Calculated properties

MgGeN2 (space group No. 156), substitutional Sn impurity at the Ge site (SnGe), 1 out of 9 by DFT-PBEsol => lattice constant a 3.232 Å, lattice constant c 5.388 Å, mean distance from the doped site to its nearest neighbour 1.962 Å, change in volume per atom 1.801 %
CuP2 (space group P21/c) by DFT-PBE => lattice constant a 5.826 Å, lattice constant b 4.846 Å, lattice constant c 7.570 Å; vs measured: a = 5.8, b = 4.806, c = 7.526 Å (X-ray diffraction, on the paper's own axes)
AlGaP2 (space group No. 115), substitutional S impurity at the P site (SP), 1 out of 16 by DFT-PBE => lattice constant a 3.884 Å, lattice constant c 5.526 Å, mean distance from the doped site to its 4 nearest neighbours 2.468 Å, change in volume per atom -0.152 %
TiMoAl6 (space group C2/m) by DFT (r2SCAN) => lattice constant a 9.234 Å, lattice constant b 3.776 Å, lattice constant c 7.627 Å
HfZrTi2N4 (space group No. 119), substitutional vanadium impurity at the Ti site (site 2 of 2), 1 out of 8 by DFT-PBE => lattice constant a 4.432 Å, lattice constant c 8.832 Å, mean distance from the doped site to its 6 nearest neighbours 2.200 Å, change in volume per atom -0.232 %
TiSSe, substitutional P impurity at the Se site (PSe) in a sheet, 1 out of 12 by DFT-PBE => lattice constant a 3.468 Å, height between the outermost atoms 3.002 Å, mean distance from the doped site to its 3 nearest neighbours 2.437 Å, change in area per atom -0.434 %
ZrSnS2Se2 (space group P2/m) by PBE+D3(BJ) => lattice constant a 5.896 Å, lattice constant b 3.697 Å, lattice constant c 6.481 Å, density 5.080 g/cm³, mean distance to the nearest neighbour 2.619 Å, β of the conventional cell 91.85 °
Cd3Zn3S4Se2 (space group P3m1), Al substituting for Cd (site 2 of 3), 1 in 9 by DFT-PBEsol => lattice constant a 4.015 Å, lattice constant c 19.75 Å, mean distance from the doped site to its 4 nearest neighbours 2.371 Å, change in volume per atom -0.074 %